When K3Au5In (Imma) (axes a < c < b) is calculated with DFT-r2SCAN, the unit-cell edge length a is 5.580 Å, the lattice constant b is 19.760 Å and the cell length c is 8.477 Å. Experimentally, K3Au5In (Imma) has a = 5.561, b = 19.645, c = 8.502 Å (293 K, diffraction, on the paper's own axes).
We ran DFT-r2SCAN on cubic rocksalt (B1) AlN with magnesium and molybdenum substituting 12.5% and 4.17% of the cations, respectively (σ = 0, single SQS configuration, Al40Mg6Mo2N48) (remark: not checked against measurements) and found that its cell parameter a is 4.092 Å.
We ran DFT-PBEsol on LiRuIn2 (Fm-3m) and found that its unit-cell edge length a is 6.4265 Å. As measured, it has a = 6.439 Å (diffraction).
We ran DFT (LDA) on cubic zinc-blende Al0.83Sc0.17N with 8.33% of the cations substituted by Ga (σ = 0, single SQS configuration, Al36Sc8Ga4N48) and found that its cell parameter a is 4.428 Å.
We ran DFT-r2SCAN on YAgSn (P63mc, no. 186) and found that its unit-cell edge length a is 4.706 Å and its cell length c is 7.445 Å. Experimentally, it has a = 4.683, c = 7.372 Å (polycrystal, X-ray diffraction).
We ran DFT-r2SCAN on Ta6Ga5 (P63/mmc, no. 194) and found that its unit-cell edge length a is 8.882 Å and its cell length c is 5.444 Å.
When layered hexagonal AlN doped with 4.17 cat% B, held flat (σ = 0, single SQS configuration, Al46B2N48) is calculated with DFT-r2SCAN (remark: not checked against measurements), the cell parameter a is 3.250 Å and the cell length c is 4.207 Å.
When wurtzite GaN doped with Ti (12.5% of cation sites), charge-compensated by cation vacancies (4.17% of cation sites) (σ = 0, single SQS configuration, Ga40Ti6N48) is calculated with DFT (LDA) (remark: not checked against measurements), the cell parameter a is 3.171 Å and the cell length c is 5.131 Å.
When ZB AlN containing 16.7% magnesium and 16.7% silicon (cation basis) (σ = 0, single SQS configuration, Al32Mg8Si8N48) is calculated with DFT-PBEsol (remark: not checked against measurements), the cell parameter a is 4.389 Å.
When wurtzite AlN with Ca on 8.33% of the cation sites and Sn on 8.33% of the cation sites (stress-free, one quasi-random Al40Ca4Sn4N48 cell) is calculated with r2SCAN+rVV10 (remark: not checked against measurements), the cell parameter a is 3.190 Å and the cell length c is 5.090 Å.
We ran DFT-PBEsol on ZB AlN containing 25% magnesium and 8.33% molybdenum (cation basis) (σ = 0, single SQS configuration, Al32Mg12Mo4N48) (remark: not checked against measurements) and found that its cell parameter a is 4.488 Å.
When polar Pca2₁ orthorhombic ZrO2 ((101) epitaxial film, in-plane biaxial strain -3%) is calculated with DFT-r2SCAN (remark: not checked against measurements), the cell parameter a is 5.286 Å, the b is 4.920 Å and the cell length c is 5.093 Å.
We ran DFT-PBEsol on a rutile TiO2 supercell (16 formula units) with 1 Al and 1 Sb substituting for Ti atoms (lowest arrangement found, stress-free, space group Fmm2, the ideal rutile cell's axes a ≤ b) (remark: not checked against measurements) and found that its lattice parameter along the a axis is 4.590 Å, its lattice constant b is 4.590 Å, its unit-cell dimension c is 2.945 Å, its formula-unit volume is 31.02 Å^3 and its largest deviation of α, β or γ from 90° is 0.1 °.
We ran DFT-PBEsol on L1₂-ordered Pt3Ag and found that its unit-cell edge length a is 3.940 Å. As measured, it has a = 3.9 Å (AuCu3 I type (L1_2)).
When wurtzite Al0.83Sc0.17N with Lu on 8.33% of the cation sites (stress-free, one quasi-random Al36Sc8Lu4N48 cell) is calculated with DFT-HSE06 (remark: not checked against measurements), the cell parameter a is 3.239 Å and the cell length c is 5.020 Å.
We ran DFT-PBEsol on layered hexagonal (held flat) Al0.75Sc0.25N with Ga on 8.33% of the cation sites (clamped to the wurtzite phase's (0001) plane at 0% biaxial strain, one quasi-random Al32Sc12Ga4N48 cell) (remark: not checked against measurements) and found that its cell parameter a is 3.229 Å and its cell length c is 4.495 Å.